Calculated properties

- Ag1 In1 Se4 Zn2 (Pm), -3.6% biaxial strain in the (001) plane, other dimensions held: DFT-LDA average nearest-neighbor distance 2.391 Å, d_min(In–first shell) 2.459 Å, longest In–X distance (X = first-shell neighbor) 2.569 Å
- indium(III) phosphide, -2% uniaxial strain along [111]: PET-MAD-S 1.6+D3(BJ) (machine-learned potential) (remark: without LO-TO splitting) top zone-centre optical mode 303 cm-1 [measured: unstrained InP (zinc blende, F-43m): highest zone-centre phonon = 302 cm⁻¹ (confocal micro-Raman)]
- In1 Mn2 Na1 S4 (I-42m): GGA-PBE average volume per atom 23.8 Å³ per atom
- Ag2 As3 Cs1 In2 (P-4m2): HSE computed E_gap 0.00 eV
- Bi2S3 (R-3m): PBE+D3(BJ) D_calc 6.708 g/cc, average nearest-neighbor distance 2.778 Å, length of lattice vector a 4.013 Å, unit-cell parameter c 27.39 Å, mean Bi-site bond distance (CN = 6) 2.848 Å [measured: Bi2S3 (bismuthinite, Pnma): density = 6.8 g/cm³]
- delta-vanadium(V) oxide (C2/c): GGA-PBEsol (remark: doubtful: it includes the strain energy of another functional's geometry) enthalpy of formation -2.22 eV per atom [measured: V2O5 (Pmmn): formation enthalpy = -370.6 kcal/mol (298.15 K)]
- Ag2 Au3 Pt4 Sn3 (P-3m1), at 9 GPa: GGA-PBEsol DOS within ~0.4 eV of E_F 0.384 states/eV per atom
- ordered In0.5Ga0.5S, 2D slab: DFT-LDA (remark: doubtful) ionization energy 6.26 eV
- δ-TiH2 (Fm-3m), -0.75% biaxial strain in the (110) plane: GGA-PBE computed E_gap 0.00 eV [measured: unstrained TiH2 (Fm-3m): band gap = 0 eV (metallic, no gap)]
- cubic SZO (Pm-3m): PW91 (remark: doubtful) hole conductivity effective mass (directional harmonic mean) 1.284 m_0
- SiGe2N4 (I-42d), -0.5% biaxial strain in the (001) plane: GGA-PBEsol strain energy E_s 0.519 meV atom⁻¹, average in-plane normal stress (+ tensile, − compressive) -1.408 GPa
- Ta3NbC4 (Pmmm): GGA-PBE longest Ta–X distance (X = first-shell neighbor) 2.249 Å